hexagonal Al2O3 (space group P63/mmc), P = 8 GPa by rigid-ion Morse (force field) -> volume 8.5 Å³/atom; vs expt.: Al2O3 (R-3c) at ambient pressure: volume = 8.47 Å³/atom (diffraction)
Li2Mg2TlGaO6 (space group C2) by DFT (PBEsol) -> volume 9.9 Å³/atom
HfWZn4 (space group F-43m) by HSE06 hybrid DFT -> volume 15.0 Å³/atom
tetragonal InCu2Rh (space group P4/mmm), uniaxial strain ε = +1.2% along [001] by TM -> volume 14.1 Å³/atom
TaNiP (space group P-6m2) by r2SCAN meta-GGA -> volume 13.2 Å³/atom
monoclinic ordered Ge0.25Si0.75 (space group P2/m), -0.5% (010) biaxial strain by optB88-vdW -> volume 21.0 Å³/atom
laitakarite (Bi4Se3), +2% (0001) biaxial strain by SevenNet-0+D3(BJ) (machine-learned potential) -> volume 30.2 Å³/atom; vs expt.: unstrained Bi4Se3 (R-3m): volume = 30.08 Å³/atom (diffraction)
rhombohedral Ga2In2PAs3 (space group R3m), P = 4 GPa by PET-OMAD-S (machine-learned potential) -> volume 23.4 Å³/atom
orthorhombic Cd2BaO3 (space group Immm) by r2SCAN+D3(BJ)-ATM -> volume 15.9 Å³/atom
orthorhombic BiPtTe (space group Pmn21), uniaxial strain ε = +1.6% along [001] by r2SCAN meta-GGA -> volume 26.6 Å³/atom
tetragonal BiAsO4 (space group I41/a) by DFT-LDA -> volume 12.5 Å³/atom; vs expt.: volume = 12.58 Å³/atom (diffraction)
tetragonal Ti2Si (space group P4/nmm) by DFT-LDA -> volume 14.9 Å³/atom
monoclinic Y2SiTe (space group C2/m) by HSE06 hybrid DFT -> volume 27.0 Å³/atom
cubic ordered NaCl0.75Br0.25 (space group Pm-3m) by BEEF-vdW -> volume 24.2 Å³/atom
ScInN2 (space group Pmma) by rev-vdW-DF2 -> volume 14.2 Å³/atom
tetragonal HgNi2FeN (space group P4/mmm) by MACE-MPA-0 (machine-learned potential) -> volume 11.9 Å³/atom
tetragonal Zn2Ir2LaB (space group P4/mmm) by r2SCAN meta-GGA -> volume 16.4 Å³/atom
trigonal Ti2N2S (space group P-3m1) by PET-OMAD-S (machine-learned potential) -> volume 11.8 Å³/atom
rhombohedral Zn2Hg3Se2Te3 (space group R3m) by PET-OMat-S (machine-learned potential) -> volume 31.5 Å³/atom
orthorhombic SbSeCl (space group Cmc21) by rVV10 -> volume 28.7 Å³/atom
rhombohedral LaLuC2 (space group R-3m) by r2SCAN meta-GGA -> volume 17.4 Å³/atom
orthorhombic Pd8Nb3Ti (space group Immm) by r2SCAN meta-GGA -> volume 15.8 Å³/atom
fct PtFe, uniaxial strain ε = +3% along [100] by AM05 -> volume 13.5 Å³/atom; vs expt.: unstrained PtFe (P4/mmm): volume = 13.80 Å³/atom (diffraction)
trigonal ordered PdSe1.75S0.25 (space group P3m1) by r2SCAN+D3(BJ) -> volume 19.5 Å³/atom